Computed values

GGA-PBEsol run on ordered Cd0.75Zn0.25S (R3m, no. 160) finished: energy of formation = -0.67 eV/atom
r²SCAN run on NiPt3Cu8 (P-3m1) finished: volume = 12.5 Å³/atom
SCAN run on TiAg5 (P4/mmm, no. 123) (remark: doubtful: a missing or small moment may come from starting with too little spin, or none) finished: density of states within about 0.2 eV of the Fermi level = 0.673 states/eV per atom
HSE run on magnesium metavanadate (C2/m, no. 12), +1.6% biaxial strain in the (001) plane (remark: doubtful: this method may have relaxed the cell to another structure than the given one) finished: calculated band gap = 4.14 eV
GGA-PBEsol run on InGa3As2Sb2 (R3m, no. 160), -3% biaxial strain in the (11-20) plane finished: lowest optical phonon at the zone centre (negative if imaginary) = 23.99 cm⁻¹
r²SCAN run on Ru2Pt3 (R-3m, no. 166), +2.4% biaxial strain in the (0001) plane, other dimensions held (remark: without LO-TO splitting) finished: top optical phonon = 250 cm-1
HSE run on NbMo4 (R-3m, no. 166) finished: energy of formation = -0.08 eV/atom
rev-vdW-DF2 run on TaMo2S2Se4 (P3m1, no. 156) finished: density of states within about 0.2 eV of the Fermi level = 0.484 states/eV per atom
GGA-PBEsol run on PdAuIn4 (P4/mmm) finished: energy of formation = -0.33 eV/atom
GGA-PBEsol run on ZrSi2C3 (Imm2, no. 44), +3% uniaxial strain along [010], other dimensions held finished: calculated band gap = 0.33 eV
GGA-PBEsol run on MgSn2HgTe4 (P2/m, no. 10) finished: elastic Debye temperature = 173.8 K
PET-OMat-S (machine-learned potential) run on NbRh3 (Pm-3m), -3% biaxial strain in the (110) plane finished: lowest optical phonon at the zone centre (negative if imaginary) = 134.6 cm⁻¹
r²SCAN run on La2Y2PSbBi2 (P2/m), -1.2% biaxial strain in the (100) plane (remark: without LO-TO splitting) finished: top optical phonon = 227 cm-1
GGA-PBEsol run on W2V2Si3Ge (Pm, no. 6) finished: calculated band gap = 0.00 eV
MS-PBEl run on PbSn3Te3Se (Amm2, no. 38) finished: volume = 31.5 Å³/atom
GW (G0W0@HSE06) run on InAlPAs (Pmm2, no. 25), -0.75% uniaxial strain along [001] finished: calculated band gap = 1.91 eV
r²SCAN run on CoSb2-type iridium pernitride, -1.2% uniaxial strain along [010] finished: calculated smallest direct gap = 1.074 eV
r2SCAN+rVV10 run on ZrWSe4 (P2/m, no. 10) finished: lowest optical phonon at the zone centre (negative if imaginary) = 77.02 cm⁻¹
vdW-DF run on TiRhP (F-43m) finished: energy of formation = -0.94 eV/atom
r²SCAN run on wurtzite ZnS (P63mc), +4.5% shear strain between [0001] and [11-20] finished: energy relative to the unstrained cell = 3.651 meV/atom, shear stress = 1.349 GPa
PBEsol+SOC run on Y2Ni2Al (Immm, no. 71), on the lattice of Er2Ni2Al finished: density of states within about 0.2 eV of the Fermi level = 0.728 states/eV per atom
r2SCAN+rVV10 run on cobalt carbodiimide (R-3m, no. 166) finished: energy of formation = 0.17 eV/atom
AM05 run on InPbSb2 (R-3m, no. 166) (remark: without LO-TO splitting) finished: top optical phonon = 107 cm-1
WC run on CaMgRh2N2 (P4/mmm, no. 123) finished: density of states within about 0.2 eV of the Fermi level = 0.489 states/eV per atom
r²SCAN run on cubic rhenium trioxide finished: density of states within about 0.2 eV of the Fermi level = 0.216 states/eV per atom, mean Fermi velocity = 8.867 10⁵ m/s, Drude plasma energy (mean over directions) = 5.866 eV, resistivity times mean free path, ρλ (mean over directions) = 13.00 10⁻¹⁶ Ω m²; vs measured: plasma energy 5.5 eV
HSE run on zinc molybdate (I4_1/a, no. 88) finished: calculated smallest direct gap = 3.199 eV; vs measured: ZnMoO4 (wolframite, P2/c): band gap 3.22 eV
GGA-PBEsol run on SrCa2Au3 (P4/mmm, no. 123) finished: bulk modulus = 54 GPa
HSE run on Y2ScRh3Ni3In3 (Imm2), +1% biaxial strain in the (010) plane finished: volume = 17.2 Å³/atom
r2SCAN-L run on Au2Cu2SnSb (I4mm, no. 107), -2% biaxial strain in the (001) plane finished: density of states within about 0.2 eV of the Fermi level = 0.327 states/eV per atom
r2SCAN+rVV10 run on Cu2FeI4 (I-42m, no. 121) finished: calculated band gap = 0.53 eV
MACE-MPA-0 (machine-learned potential) run on MgZr3O (Pm-3m, no. 221) (remark: without LO-TO splitting) finished: top optical phonon = 423 cm-1
HSE run on lithium gallium telluride (I4/mcm, no. 140) finished: density = 5.154 g/cm³, mean distance to the nearest neighbour = 2.823 Å, lattice constant a = 7.970 Å, lattice constant c = 6.733 Å, mean distance from the Li site to its 10 nearest neighbours = 3.373 Å